- cubic nickel disulphide: RPBE C33 133 GPa, C44 53.5 GPa, C66 53.5 GPa
- rhombohedral dipotassium magnesium dicarbonate (R-3m, No. 166): vdW-DF2 C33 63.1 GPa, C44 12.2 GPa, C66 54.7 GPa
- monoclinic lithium azide (C2/m, No. 12): AM05 C33 137 GPa, C44 1.4 GPa, C66 15.1 GPa
- α-diarsenic tritelluride (C2/m, No. 12): r2SCAN+D3 C33 42.5 GPa, C44 35.7 GPa, C66 10.7 GPa
- A15 V3Si (Pm-3n): optB86b-vdW C33 239 GPa, C44 67.3 GPa, C66 67.3 GPa [expt.: C44 = 80.9 GPa (300 K)]
- perovskite neodymium scandium oxide: rev-vdW-DF2 C33 280 GPa, C44 86.3 GPa, C66 103 GPa
- rock-salt magnesium monosulfide: r2SCAN+rVV10 C33 157 GPa, C44 60.5 GPa, C66 60.5 GPa
- B1 rubidium iodide: rVV10 C33 34.3 GPa, C44 2.4 GPa, C66 2.4 GPa [expt.: C44 = 2.79 GPa (NaCl type, single crystal, 298 K)]
- sillenite-type bismuth silicon oxide: revTPSS C33 127 GPa, C44 25.9 GPa, C66 25.9 GPa [expt.: C44 = 24.7 GPa]
- beta-silver monoiodide: r2SCAN+rVV10 C33 42.7 GPa, C44 3.4 GPa, C66 3.5 GPa [expt.: C33 = 35.4 GPa (wurtzite, 298 K), C44 = 3.73 GPa (295 K), C66 = 3.99 GPa (wurtzite, 298 K)]
- cubic lithium fluoride (Fm-3m, No. 225): vdW-DF-cx C33 125 GPa, C44 60.3 GPa, C66 60.3 GPa [expt.: C44 = 63.1 GPa (280 K)]
- alpha-silver gallate: vdW-DF-cx C33 429 GPa, C44 13.3 GPa, C66 77.7 GPa
- CoBr2 (P-3m1): GGA-PBEsol C33 8.2 GPa, C44 1.6 GPa, C66 26.1 GPa
- tetragonal Cu3SbSe4 (I-42m, No. 121): GGA-PBEsol C33 86.0 GPa, C44 30.1 GPa, C66 27.3 GPa
- dreyerite (bismuth vanadium tetraoxide): RPBE C33 244 GPa, C44 33.4 GPa, C66 12.2 GPa
- orthorhombic barium manganese tetrafluoride (Cmc21, No. 36): rVV10 C33 62.0 GPa, C44 18.3 GPa, C66 22.4 GPa
- hcp holmium: revTPSS C33 93.4 GPa, C44 28.9 GPa, C66 28.9 GPa [expt.: C33 = 79.6 GPa (hexagonal, single crystal, 298 K), C44 = 26.1 GPa (hcp, 300 K)]
- chalcopyrite cadmium germanium diarsenide: HSE06+D3 C33 90.1 GPa, C44 45.3 GPa, C66 43.6 GPa [expt.: C33 = 86.6 GPa (single crystal), C44 = 43.2 GPa (single crystal), C66 = 42.3 GPa (single crystal)]
- orthorhombic zirconium disilicide (Cmcm, No. 63): HSE (remark: perhaps far from converged in the k-mesh) C33 310 GPa, C44 116 GPa, C66 120 GPa
- pyrite FeS2 (Pa-3): B3LYP C33 300 GPa, C44 105 GPa, C66 105 GPa [expt.: C44 = 105.2 GPa (pyrite, single crystal, 298 K)]
- Ca4GdO(BO3)3 (Cm): r2SCAN+rVV10 C33 170 GPa, C44 27.1 GPa, C66 53.0 GPa
- NaCl-type yttrium monoantimonide: optB86b-vdW C33 151 GPa, C44 24.9 GPa, C66 24.9 GPa
- alpha-tristrontium phosphate (R-3m, No. 166): r2SCAN+D4 C33 211 GPa, C44 49.9 GPa, C66 48.8 GPa
- rock-salt barium monoselenide (Fm-3m, No. 225): MS2 C33 89.0 GPa, C44 16.3 GPa, C66 16.3 GPa
- hcp Mg (P63/mmc): r2SCAN+D3 C33 80.8 GPa, C44 24.4 GPa, C66 21.0 GPa [expt.: C33 = 61.5 GPa (hexagonal, single crystal, 298 K), C44 = 16.4 GPa (experimental value quoted from the AIP Handbook), C66 = 16.8 GPa (hcp, single crystal)]
- β-brass (CuZn) (Pm-3m): vdW-DF3-opt2 C33 130 GPa, C44 84.2 GPa, C66 84.2 GPa [expt.: C44 = 82.2 GPa (beta-brass, single crystal, 298 K, ultrasonic pulsing)]
- chromium aluminium carbide MAX phase (P63/mmc, No. 194): vdW-DF2 C33 308 GPa, C44 114 GPa, C66 117 GPa
- delafossite palladium cobalt oxide: HSE06+D3 C33 688 GPa, C44 65.5 GPa, C66 118 GPa
- α-titanium carbosilicide: SCAN C33 381 GPa, C44 159 GPa, C66 150 GPa
- PtAs2 (Pa-3): revPBE+D3 C33 333 GPa, C44 74.8 GPa, C66 74.8 GPa
- CuAl2-type Zr2Ni: r2SCAN+D4 C33 162 GPa, C44 24.7 GPa, C66 4.7 GPa [expt.: C33 = 144.8 GPa (single crystal, 293 K), C44 = 23.99 GPa (single crystal, 293 K), C66 = 9.66 GPa (single crystal, 293 K)]
- CsTi3Bi5 (P6/mmm): vdW-DF3-opt2 C33 24.8 GPa, C44 12.5 GPa, C66 25.1 GPa